{"formula": "BaSrHf6O12", "sg": "R3m, no. 160", "xc": "GGA-PBEsol", "N(E) within ~0.4 eV of E_F [states/eV per atom]": 0.472}
{"formula": "NiRu(110) slab", "sg": "P4/mmm, no. 123", "case": "7.2-Å-thick slab", "xc": "RPBE", "remark": "doubtful: it includes the strain energy of another functional's geometry", "E_surf [J m-2]": 2.42}
{"formula": "In5AlN6", "sg": "Cm, no. 8", "case": "indium-site mercury (Hg_{In}) (site 4 of 5), sublattice concentration 1/15", "xc": "SevenNet-0 (machine-learned potential)", "substitution energy [eV]": 2.58}
{"formula": "SnGeSiN4", "sg": "Cc, no. 9", "case": "tin-site indium (In_{Sn}), sublattice concentration 1/4", "xc": "GGA-PBEsol", "substitution energy [eV]": 1.42}
{"formula": "rutile WO2", "xc": "GGA-PBE", "N(E) within ~0.2 eV of E_F [states/eV per atom]": 0.249}
{"formula": "LaNbO4", "sg": "I41/a", "xc": "MACE-MPA-0 (machine-learned potential)", "enthalpy of formation [eV atom⁻¹]": -3.28}
{"formula": "GaAlP2", "sg": "P-4m2, no. 115", "xc": "PET-OMat-S (machine-learned potential)", "atomic volume [Å^3/atom]": 20.9}
{"formula": "SnSO", "sg": "Pna2_1, no. 33", "xc": "MACE-MPA-0+D3(BJ) (machine-learned potential)", "remark": "doubtful: it relaxed to a cell whose proportions differ from the given one's by over 8%", "enthalpy of formation [eV atom⁻¹]": -0.97}
{"formula": "In2SeS", "sg": "R3m", "case": "sheet, 2 layers", "xc": "HSE06@PBE", "remark": "doubtful", "VBM depth below vacuum [eV]": 6.46}
{"formula": "Pb2Ti2P3F3", "sg": "P2/m, no. 10", "xc": "GGA-PBEsol", "cell length a [angstrom]": 3.916, "cell length b [angstrom]": 8.926, "c [angstrom]": 4.951}
{"formula": "4H-SiC(10-10) slab", "case": "H-terminated 5.4 Å slab", "xc": "GGA-PBE", "electron affinity χ [eV]": 1.94}
{"formula": "Bi2SeTe2", "sg": "R3m, no. 160", "experimental value": "Bi2SeTe2 (R-3m): formation enthalpy = -101.6 kJ/mol (powder, 298 K, EMF of concentration cells)", "xc": "LDA", "remark": "doubtful: it includes the strain energy of another functional's geometry", "enthalpy of formation [eV atom⁻¹]": -0.23}
{"formula": "MnFePt(11-20) slab", "sg": "P3m1, no. 156", "case": "5.1-Å-thick slab", "xc": "LDA", "remark": "doubtful", "E_surf [J m-2]": 2.82}
{"formula": "Ga6PAs5", "sg": "Cm, no. 8", "xc": "HSE06@PBE", "calculated lowest direct bandgap [eV]": 1.130}
{"formula": "NiAgIn", "sg": "P3m1", "case": "(11-20) surface, 6.6 Å film", "xc": "LDA", "N(E) within ~0.2 eV of E_F [states/eV per atom]": 0.602}
{"formula": "Ge3Si3N8", "sg": "R3", "case": "neutral Ge vacancy, 28-atom cell", "xc": "TPSS", "calculated maximum gap around the Fermi energy [eV]": 1.899, "calculated HOMO-LUMO gap [eV]": 0.000}
{"formula": "GaS", "case": "ultrathin sheet", "xc": "GGA-PBEsol", "VBM depth below vacuum [eV]": 6.26}
{"formula": "Pt5NiSi3(010) slab", "sg": "Amm2, no. 38", "case": "5.6-Å-thick slab", "xc": "PET-OMat-S (machine-learned potential)", "E_surf [J m-2]": 1.49}
{"formula": "MgZnO2", "sg": "P4/mmm", "case": "(110) surface, 4.2 Å film", "xc": "SevenNet-0 (machine-learned potential)", "E_surf [J m-2]": 0.74}
{"formula": "Li2HfN2", "sg": "P-3m1, no. 164", "xc": "GGA-PBE", "atomic volume [Å^3/atom]": 10.0}
{"formula": "C16 Zr2Ni(101) slab", "sg": "I4/mcm, no. 140", "case": "8.2-Å-thick slab", "xc": "r²SCAN", "E_vac − E_F [eV]": 3.51}
{"formula": "Mg2ZnCuO4", "sg": "Pm, no. 6", "xc": "r²SCAN", "enthalpy of formation [eV atom⁻¹]": -1.91}
{"formula": "monoclinic Ga2O3(100) slab", "case": "6.0-Å-thick slab", "xc": "PW91", "remark": "doubtful: it includes the strain energy of another functional's geometry", "E_surf [J m-2]": 0.42}
{"formula": "zinc-blende SnC", "case": "tin-site gallium (Ga_{Sn}), sublattice concentration 1/16", "xc": "r²SCAN", "calculated maximum gap around the Fermi energy [eV]": 1.068, "calculated HOMO-LUMO gap [eV]": 0.000}
{"formula": "Sc4AlGaN6", "sg": "C2/m, no. 12", "xc": "LDA", "directionally averaged hole effective mass (harmonic mean) [m0]": 0.433}
{"formula": "PbSn4Se5", "sg": "I4/mmm", "xc": "GGA-PBE", "remark": "without LO-TO splitting", "top zone-centre optical mode [1/cm]": 138}
{"formula": "Co", "sg": "Cmcm, no. 63", "experimental value": "Co (Fm-3m): volume = 11.13 Å³/atom (diffraction)", "xc": "GGA-PBE", "atomic volume [Å^3/atom]": 10.8}
{"formula": "CaAgP", "sg": "P-62m", "experimental value": "a = 7.043, c = 4.161 Å (hexagonal ordered-Fe2P type, 300 K, powder XRD)", "xc": "GGA-PBE", "cell length a [angstrom]": 7.065, "c [angstrom]": 4.200, "calculated density [g/cm³]": 4.910, "average distance from each atom to its closest neighbor [angstrom]": 2.767, "shortest interatomic distance [angstrom]": 2.686}
{"formula": "L12 MnPt3", "sg": "Pm-3m", "experimental value": "saturation moment per atom = 1.01 μB", "xc": "r²SCAN", "net magnetic moment μ [Bohr magnetons per atom]": 1.15}
{"formula": "MoRu", "sg": "P-6m2, no. 187", "xc": "GGA-PBE", "cell length a [angstrom]": 2.770, "c [angstrom]": 4.447}
{"formula": "InGaAlAs3", "sg": "P3m1, no. 156", "case": "neutral aluminum vacancy (V_{Al}), supercell size: 24 atoms", "xc": "GGA-PBEsol", "mean outward NN displacement Δr around the defect [angstrom]": -0.218, "max. displacement of host atoms [angstrom]": 0.343}
{"formula": "WCrS2Se2", "sg": "P3m1, no. 156", "case": "sulfur-site nitrogen (N_{S}) (next to 3 Cr), sublattice concentration 1/8", "xc": "rev-vdW-DF2", "cell length a [angstrom]": 3.166, "c [angstrom]": 12.53, "mean dopant-site bond length (CN = 3) [angstrom]": 1.877, "relative change in volume per atom [%]": -1.300}